Task: estimate the r²SCAN+rVV10 result for a 2D sheet of rhombohedral tungsten disulphide (4L) (remark: doubtful).
Answer: E_vac − E_VBM 5.3 eV
Measurements on WS2 (R3m) find an ionisation energy of 5.74 eV (film, 1 layer).

Q: What does HSE06@PBE give for a 2D sheet of SnPbI6 in R3 (2L)?
A: The E_vac − E_VBM is 6.6 eV.

Q: What does PBEsol give for a 2D sheet of In3Sb3SeS2Te6 (remark: doubtful)?
A: The E_vac − E_VBM is 5.6 eV.

Task: estimate the LAK result for the (11-20) face of magnesium phosphide in P-3m1 (d_slab = 10.3 Å).
Answer: E_vac − E_VBM 4.6 eV

Q: What does rev-vdW-DF2 give for a sheet of SnSb2Te4 in R-3m (1 layer)?
A: The E_vac − E_VBM is 5.1 eV.

Q: What does PBE+D3 give for the (11-20) face of Zn2CaAs2 in P-3m1 (d_slab = 8.4 Å)?
A: The E_vac − E_VBM is 4.2 eV.

Q: What does r²SCAN+D3(BJ) give for a 2D sheet of SnGeS2Se2 in P2/m (3L)?
A: The E_vac − E_VBM is 6.0 eV.

Task: estimate the HSE06@PBE result for the (010) surface of MgBe3O4 in Cm (7.1 Å film).
Answer: E_vac − E_VBM 7.2 eV

Task: estimate the PBEsol result for the (100) face of silicon dioxide in Pna21 (d_slab = 5.1 Å).
Answer: E_vac − E_VBM 8.4 eV
Experiment gives SiO2 (amorphous) an ionisation energy of 9.4 eV.

Q: What does rev-vdW-DF2 give for a 2D sheet of γ-gallium(II) selenide (4L) (remark: doubtful)?
A: The E_vac − E_VBM is 5.5 eV.
Measurements on GaSe (P-6m2) find an ionisation energy of 5.4 eV (ultraviolet photoemission in ultrahigh vacuum).

Q: What does PBEsol give for the (010) surface of Mg2HgZnSe4 in Cm (8.4 Å film)?
A: The E_vac − E_VBM is 6.0 eV.

Task: estimate the LDA+SOC result for a sheet of BiSbTe2Se in R3m (1 layer) (remark: doubtful).
Answer: E_vac − E_VBM 5.7 eV

Task: estimate the HSEsol result for the (11-20) surface of Hg2SeTe in P3m1 (6.6 Å film).
Answer: E_vac − E_VBM 5.8 eV

Task: estimate the PBE result for the (010) face of WZrN2O2 in Pc (d_slab = 15.3 Å).
Answer: E_vac − E_VBM 6.6 eV

Task: estimate the LDA result for a 2D sheet of In3Se2S in Cm (2L) (remark: doubtful).
Answer: E_vac − E_VBM 5.7 eV

Q: What does PBE give for the (11-20) surface of Ge5Si2C3 in R3m (6.9 Å film)?
A: The E_vac − E_VBM is 4.5 eV.

Q: What does HSE06@PBE give for a sheet of LiBiCl4 in C2/m (3 layers)?
A: The E_vac − E_VBM is 8.1 eV.

Q: What does rev-vdW-DF2 give for a sheet of Ge4SSeTe2 in Pm (2 layers) (remark: doubtful)?
A: The E_vac − E_VBM is 4.8 eV.

Task: estimate the rev-vdW-DF2 result for a 2D sheet of MoW2S3Se3 in Cm (2L) (remark: doubtful).
Answer: E_vac − E_VBM 5.5 eV

Q: What does PBE0@PBE give for a 2D sheet of ordered W0.5Mo0.5O3 in Pm (2L) (remark: doubtful)?
A: The E_vac − E_VBM is 9.2 eV.

Q: What does PBEsol+D3 give for the (110) face of 3C-gallium(III) phosphide (d_slab = 9.6 Å)?
A: The E_vac − E_VBM is 5.3 eV.
As measured, it has an ionisation energy of 6.01 eV ((110) face).

Q: What does LDA give for the (11-20) face of ordered Ge0.25Si0.75 in R3m (H-terminated 5.8 Å slab)?
A: The E_vac − E_VBM is 4.9 eV.

Task: estimate the PBEsol result for a 2D sheet of tin(II) sulfide.
Answer: E_vac − E_VBM 4.5 eV

Task: estimate the PBE result for a slab model of the (110) surface of ScYN2 (thickness ≈ 10 Å, indexed as {100} in the underlying cubic cell, In substituted for the outermost Y).
Answer: E_vac − E_VBM 4.2 eV

Q: What does PBE give for the (110) face of rubidium fluosilicate in Fm-3m (d_slab = 9.2 Å)?
A: The E_vac − E_VBM is 8.0 eV.

Task: estimate the HSE06@PBE result for the (001) face of zirconium(IV) sulfide in P21/c (d_slab = 12.4 Å).
Answer: E_vac − E_VBM 5.9 eV
When ZrS2 (P-3m1) is measured, the ionisation energy is 6.9 eV (single crystal, (001) face, photoemission threshold).

Task: estimate the LDA result for the (100) face of ordered PbS0.5Se0.5 in Pmn21 (d_slab = 6.4 Å).
Answer: E_vac − E_VBM 4.7 eV

Q: What does PBE+D3 give for the (11-20) face of BiAl4As2Sb in R3m (d_slab = 8.5 Å)?
A: The E_vac − E_VBM is 4.7 eV.

Task: estimate the r2SCAN result for the (010) surface of alpha-PbF2 in Pnma (5.8 Å film).
Answer: E_vac − E_VBM 6.4 eV

Q: What does PBE give for a 2D sheet of ScSbSeTe2?
A: The E_vac − E_VBM is 5.2 eV.

Q: What does LDA give for a sheet of BiSb3Te6 in Pm (2 layers)?
A: The E_vac − E_VBM is 5.0 eV.

Q: What does PBEsol give for the (100) face of Ti2CaSrO6 in I-42m (d_slab = 10.8 Å)?
A: The E_vac − E_VBM is 6.3 eV.